* PdMn (Pm-3m): r²SCAN spin moment of Mn 4.13 μB [measured: PdMn (P4/mmm): ordered moment = 4.4 μB (for Mn, neutron diffraction)]
* SmCsGeSe<sub>4</sub> (P2<sub>1</sub>2<sub>1</sub>2<sub>1</sub>): PBE+D3 (remark: 4f levels left out) calculated band gap 1.6 eV [measured: band gap = 2.2 eV (orthorhombic)]
* olivine-type Al<sub>2</sub>BeO<sub>4</sub>: vdW-DF2 isotropic shear modulus 140 GPa, isotropic Young's modulus 341 GPa, isotropic Poisson's ratio 0.220, elastic constant C11 386 GPa, elastic constant C12 109 GPa, elastic constant C13 87.5 GPa [measured: shear modulus = 160 GPa (single crystal, aggregate average of measured single-crystal elastic constants), Young's modulus = 470 GPa (chrysoberyl, single crystal, approximate value), Poisson's ratio = 0.3]
* LuCd<sub>4</sub>O<sub>10</sub>B<sub>3</sub> (Cm): LAK volume 12 Å³ per atom [measured: volume = 11.77 Å³/atom (293 K, diffraction)]
* zircon-type ScPO4 (I41/amd): HSE (remark: the highest of several in any direction) LO phonon at Γ 1223 cm⁻¹
* SnTiRh<sub>2</sub> (I4/mmm): BEEF-vdW volume 16 Å³ per atom
* cubic BaF2 (Fm-3m): optB88-vdW volume 20 Å³ per atom [measured: volume = 19.86 Å³/atom (diffraction)]
* Zr<sub>2</sub>Ba<sub>3</sub>S<sub>7</sub> (P4<sub>2</sub>/mnm): B3LYP formation energy -2.2 eV per atom
* ZnBi<sub>2</sub>B<sub>2</sub>O<sub>7</sub> (Pba2): HSE formation energy -1.8 eV per atom
* α-IrLi<sub>2</sub>O<sub>3</sub> (C2/m): rVV10 (remark: without LO-TO splitting) highest zone-center phonon frequency 575 cm⁻¹ [measured: highest zone-centre phonon = 640 cm⁻¹ (powder, micro-Raman)]
* ZB InP, structure from r2SCAN with the rVV10 vdW correction: QSGW calculated band gap 1.6 eV [measured: band gap = 1.3 eV (sphalerite)]
* chalcostibite CuSbS2 (Pnma): PBE0 lattice constant a 6.066 Å, lattice constant b 3.803 Å, lattice constant c 14.611 Å [measured: a = 6.018, b = 3.796, c = 14.495 Å (diffraction, on the paper's own axes)]
* MnGeP<sub>2</sub> (I-42d): B3LYP calculated band gap 2.3 eV
* GaFeCo<sub>2</sub> (Fm-3m): PBE+D3 spin moment of Co 1.21 μB, spin moment of Fe 2.75 μB
* cubic BaSnO3 (Pm-3m): r2SCANh elastic constant C33 304 GPa, elastic constant C44 108 GPa, elastic constant C66 108 GPa
* V<sub>4</sub>KO<sub>10</sub> (Cmcm): vdW-DF3-opt2 formation energy -2.5 eV per atom
* goslarite (ZnSO<sub>4</sub>·7H<sub>2</sub>O): PBE0 bulk modulus 25 GPa
* SnZrNi<sub>2</sub> (Fm-3m): HSE volume 15 Å³ per atom [measured: volume = 15.38 Å³/atom (diffraction)]
* FeKO<sub>2</sub> (Pbca): vdW-DF2 lattice constant a 5.699 Å, lattice constant b 11.399 Å, lattice constant c 16.182 Å [measured: a = 5.6, b = 11.26, c = 15.941 Å (320 K, neutron powder diffraction, on the paper's own axes)]
* ScCl<sub>3</sub> (R-3): r2SCAN0 volume 27 Å³ per atom [measured: volume = 26.11 Å³/atom (293 K, diffraction)]
* In<sub>3</sub>Yb (Pm-3m): GGA-PBEsol volume 24 Å³ per atom [measured: volume = 24.51 Å³/atom (diffraction)]
* α-Mo<sub>3</sub>Bi<sub>2</sub>O<sub>12</sub>, geometry optimized with r2SCAN: PBEsol with its own U and V calculated band gap 3.1 eV [measured: band gap = 2.88 eV]
* α-Zn<sub>3</sub>P<sub>2</sub>: r2SCAN+D4 formation energy -0.3 eV per atom [measured: formation enthalpy = -39.5 kcal/mol, or -0.343 eV/atom (tetragonal, 298 K, from red phosphorus)]
* LuNi (Pnma): r2SCAN+D3 lattice constant a 6.856 Å, lattice constant b 4.001 Å, lattice constant c 5.275 Å
* Hg<sub>3</sub>Tl<sub>2</sub>Se<sub>4</sub> (C2/c): revPBE (remark: it relaxed far from the starting structure) lattice constant a 13.580 Å, lattice constant b 6.936 Å, lattice constant c 18.123 Å, cell angle β 112.52 degrees
* InMnCu<sub>2</sub> (Fm-3m): rev-vdW-DF2 spin moment of Mn 3.57 μB
* stage-1 RbC<sub>8</sub>: HSEsol Debye temperature 770 K [measured: Debye temperature = 361.9 K (calorimetric, low-temperature calorimetry)]
* B2 AlIr: optB86b-vdW lattice constant a 3.003 Å [measured: a = 2.987 Å (B2, Ir-rich, nominal 49 at.% Al, powder metallurgy alloy, XRD)]
* CuDyGe (P6<sub>3</sub>mc): revPBE longitudinal speed of sound 4.20 km/s, transverse speed of sound 2.45 km/s, Debye temperature 296 K
* ZnTa2O6 (P42/mnm): RPBE lattice constant a 4.840 Å, lattice constant c 9.300 Å
* ZnBaP<sub>2</sub>O<sub>7</sub> (P-1): RPBE electronic permittivity 2.76
* OsSb2 (Pnnm), on the r2SCAN structure: HSE06 with spin-orbit coupling calculated band gap 0.9 eV [measured: band gap = 0.2 eV]